{"formula": "Ti6CN5", "sg": "C2/m", "case": "+1.5% biaxial strain in the (100) plane", "xc": "LAK", "electronic DOS in a window of about ±0.4 eV centered on the Fermi energy [states/eV per atom]": 0.356}
{"formula": "SnWO5", "sg": "Pm", "case": "at 15 GPa", "xc": "WC", "atomic volume [Å^3/atom]": 12}
{"formula": "cubic Hf4CN3", "sg": "Pm-3m", "case": "-0.5% equibiaxial strain in (001)", "xc": "DFT (LDA)", "computed band gap [eV]": 0.0}
{"formula": "Sb2Se2Te", "case": "atomically thin sheet", "xc": "DFT-PBE", "computed minimum direct energy gap [eV]": 0.976}
{"formula": "cubic Ba3CaH8", "sg": "Pm-3m", "xc": "DFT-PBE", "computed band gap [eV]": 0.6}
{"formula": "monoclinic TaNb4P5", "sg": "C2/m", "xc": "DFT-r2SCAN", "crystallographic density D_x [g/cm3]": 7.191, "average nearest-neighbor distance ⟨d_NN⟩ [Å]": 2.478, "cell parameter a [Å]": 11.94, "unit-cell edge length b [Å]": 3.553, "lattice constant c [Å]": 8.741, "β (conventional cell) [degrees]": 118.2}
{"formula": "rhombohedral Cs2HfCl3I3", "sg": "R3m", "xc": "DFT-PBE", "crystallographic density D_x [g/cm3]": 3.990, "average nearest-neighbor distance ⟨d_NN⟩ [Å]": 2.933, "cell parameter a [Å]": 8.291, "average nearest-neighbor distance at the 6-coordinate Hf site [Å]": 2.669}
{"formula": "orthorhombic Fe3NiB2", "sg": "Cmcm", "xc": "WC", "magnetization M [μB/atom]": 0.9}
{"formula": "hexagonal Mg5In", "sg": "P-62m", "case": "uniaxially strained by -0.75% along [0001]", "xc": "DFT-PBE", "⟨ε_⊥⟩ [%]": 0.239}
{"formula": "rhombohedral In3AlO6", "sg": "R3", "xc": "DFT-PBE", "m_e* [m0]": 0.19}
{"formula": "GaAlBN3", "sg": "P3m1", "xc": "PET-OMAD-S (machine-learned potential)", "min. optical phonon freq. at Γ (imag. as negative) [cm^-1]": 139.1}
{"formula": "hexagonal Mo3Ir3Ge2Si", "sg": "P-6", "xc": "DFT (LDA)", "heat of formation [eV per atom]": -0.2}
{"formula": "rhombohedral LiCuH2", "sg": "R-3m", "case": "relaxed from R-3m", "xc": "DFT-PBE", "structural energy difference relative to the P4/mmm form [meV per atom]": -14.54}
{"formula": "HfTiGe2", "sg": "Pmma", "xc": "LAK", "electronic DOS in a window of about ±0.2 eV centered on the Fermi energy [states/eV per atom]": 0.431}
{"formula": "monoclinic NaSiVO5", "sg": "C2/c", "xc": "PBE+U", "magnetization M [μB/atom]": 0.0}
{"formula": "TiNiSi", "sg": "F-43m", "case": "+1.6% uniaxial strain along [111], other dimensions held", "xc": "DFT-PBE", "strain energy [meV per atom]": 3.023, "uniaxial stress σ (positive in tension) [GPa]": 4.481}
{"formula": "rhombohedral Ge3Bi2Te6", "sg": "R3m", "case": "+1% equibiaxial strain in (0001)", "xc": "r²SCAN+rVV10", "atomic volume [Å^3/atom]": 31, "observed": "unstrained Ge3Bi2Te6 (R3m): volume 28.37 Å³/atom (diffraction)"}
{"formula": "tetragonal SmPtNiSi2", "sg": "I4mm", "xc": "DFT-PBEsol", "heat of formation [eV per atom]": -0.9}
{"formula": "GeScSbTe4", "case": "atomically thin sheet", "xc": "DFT (LDA)", "remark": "doubtful: it includes the strain energy of another functional's geometry", "heat of formation [eV per atom]": -0.4}
{"formula": "RuNiAl2", "sg": "Cmmm", "xc": "TPSS", "electronic DOS in a window of about ±0.4 eV centered on the Fermi energy [states/eV per atom]": 0.268}
{"formula": "monoclinic HfTi5C2N2", "sg": "C2", "xc": "MACE-MPA-0 (machine-learned potential)", "remark": "without LO-TO splitting", "highest Γ-point phonon frequency [cm^-1]": 601}
{"formula": "rutile tin dioxide", "xc": "DFT-PBE", "heat of formation [eV per atom]": -1.6, "observed": "formation enthalpy -138.8 kcal/mol (rutile)"}
{"formula": "T′-La438", "case": "-1% equibiaxial strain in (100)", "xc": "DFT-PBE", "computed band gap [eV]": 0.0}
{"formula": "HfTiS4", "sg": "P-3m1", "case": "+2% biaxial strain in the (0001) plane", "xc": "GW (G₀W₀@PBE)", "computed minimum direct energy gap [eV]": 1.464}